{"compound": "Mg5ZnSSe5", "space_group": "R3", "method": "r²SCAN", "cell volume per atom [Å³ per atom]": 25.0}
{"compound": "Ba2NiCuAs2", "space_group": "P-6m2", "method": "MACE-MPA-0 (machine-learned potential)", "cell volume per atom [Å³ per atom]": 24.9}
{"compound": "VWSi2C4", "space_group": "P3m1", "method": "PET-OMAD-S (machine-learned potential)", "cell volume per atom [Å³ per atom]": 11.1}
{"compound": "Ga2AlP3", "space_group": "Cm", "system": "(010)-plane biaxial strain: -1%", "method": "r²SCAN", "cell volume per atom [Å³ per atom]": 20.0}
{"compound": "A15 triniobium aluminide", "space_group": "Pm-3n", "system": "-0.5% axial strain in the [001] direction", "method": "r²SCAN", "cell volume per atom [Å³ per atom]": 17.4}
{"compound": "C5Cl3MnO5Sn", "space_group": "P21/c", "system": "(001)-plane biaxial strain: +1%", "method": "r2SCAN+rVV10", "cell volume per atom [Å³ per atom]": 19.1, "measured": "unstrained C5Cl3MnO5Sn (P21/c): volume = 20.69 Å³/atom (diffraction)"}
{"compound": "Y2Ir6B", "space_group": "Fm-3m", "system": "+2% biaxial strain in the (001) plane", "method": "r2SCAN+SOC", "cell volume per atom [Å³ per atom]": 15.7}
{"compound": "Zn2SSe", "space_group": "R3m", "method": "GGA-PBEsol", "cell volume per atom [Å³ per atom]": 20.7}
{"compound": "Sr2Lu2O5", "space_group": "P4/mmm", "method": "WC", "cell volume per atom [Å³ per atom]": 15.7}
{"compound": "C5H3I2N", "space_group": "Fmm2", "system": "-0.75% axial strain in the [100] direction", "method": "r2SCAN+D3(BJ)", "cell volume per atom [Å³ per atom]": 16.0, "measured": "unstrained C5H3I2N (Fmm2): volume = 16.30 Å³/atom (148 K, diffraction)"}
{"compound": "VRu3", "space_group": "I4/mmm", "method": "PET-OMat-S (machine-learned potential)", "cell volume per atom [Å³ per atom]": 13.7}
{"compound": "BaScGeF", "space_group": "P4/nmm", "method": "GGA-PBEsol", "cell volume per atom [Å³ per atom]": 24.5}
{"compound": "TiPtSi2", "space_group": "Pmmm", "system": "-3% axial strain in the [010] direction", "method": "GGA-PBEsol", "cell volume per atom [Å³ per atom]": 13.9}
{"compound": "Cs2KRbSe6", "space_group": "Cm", "method": "MS0", "cell volume per atom [Å³ per atom]": 36.8}
{"compound": "CH4N2O", "space_group": "Pnma", "method": "PET-OMat-S+D3(BJ) (machine-learned potential)", "cell volume per atom [Å³ per atom]": 8.4}
{"compound": "C16H28N2S2Zn", "space_group": "C2", "method": "BEEF-vdW", "cell volume per atom [Å³ per atom]": 10.3}
{"compound": "TaTiPtSe6", "space_group": "Cm", "method": "rev-vdW-DF2", "remark": "doubtful: this method may have relaxed the cell to another structure than the given one", "cell volume per atom [Å³ per atom]": 22.0}
{"compound": "tetragonal yttrium oxide chloride", "space_group": "P4/nmm", "method": "r²SCAN", "cell volume per atom [Å³ per atom]": 16.9, "measured": "volume = 16.75 Å³/atom (diffraction)"}
{"compound": "HgO", "space_group": "P3221", "method": "r2SCAN+D3(BJ)", "remark": "doubtful: two programs disagree under rev-vdW-DF2", "cell volume per atom [Å³ per atom]": 16.2, "measured": "HgO (Imm2): volume = 16.13 Å³/atom (diffraction)"}
{"compound": "K4NiO4", "space_group": "C2/m", "system": "alternating spin-up and spin-down (010) planes", "method": "GGA-PBEsol", "cell volume per atom [Å³ per atom]": 17.2}
{"compound": "Ga5NAs3Bi", "space_group": "R3m", "method": "r²SCAN", "cell volume per atom [Å³ per atom]": 22.0}
{"compound": "CoIn4Cu5", "space_group": "P3m1", "method": "SOGGA", "cell volume per atom [Å³ per atom]": 16.2}
{"compound": "In7N3As3Sb", "space_group": "Imm2", "method": "r²SCAN", "cell volume per atom [Å³ per atom]": 22.9}
{"compound": "Nb4AlGeC2", "space_group": "P-6m2", "method": "HSEsol", "cell volume per atom [Å³ per atom]": 14.0}
{"compound": "Zr2PtSiGe", "space_group": "I4/m", "method": "PET-OMat-S (machine-learned potential)", "cell volume per atom [Å³ per atom]": 17.5}
{"compound": "NiCo2HfO6", "space_group": "R3", "system": "(0001)-plane biaxial strain: +2.4%", "method": "r²SCAN", "cell volume per atom [Å³ per atom]": 10.2}
{"compound": "La2PtAs2", "space_group": "P63/mmc", "method": "N12", "cell volume per atom [Å³ per atom]": 24.4}
{"compound": "elpasolite Cs2NaYBr6", "space_group": "Fm-3m", "system": "(001)-plane biaxial strain: +1.6%", "method": "PET-OMat-S (machine-learned potential)", "cell volume per atom [Å³ per atom]": 38.9, "measured": "unstrained Cs2NaYBr6 (Fm-3m): volume = 36.12 Å³/atom (diffraction)"}
{"compound": "zircon-type lutetium orthoarsenate", "method": "MACE-MPA-0+D3(BJ) (machine-learned potential)", "cell volume per atom [Å³ per atom]": 12.7, "measured": "volume = 12.53 Å³/atom (diffraction)"}
{"compound": "BiSb (bismuth antimonide)", "space_group": "R3m", "method": "HSE06", "cell volume per atom [Å³ per atom]": 33.2}
{"compound": "IrPt2PdSi4", "space_group": "Pm", "system": "(010)-plane biaxial strain: -1%", "method": "GGA-PBEsol", "cell volume per atom [Å³ per atom]": 14.5}
{"compound": "BeZnHg3Te5", "space_group": "Pm", "system": "(001)-plane biaxial strain: -1%", "method": "HSE06", "cell volume per atom [Å³ per atom]": 30.9}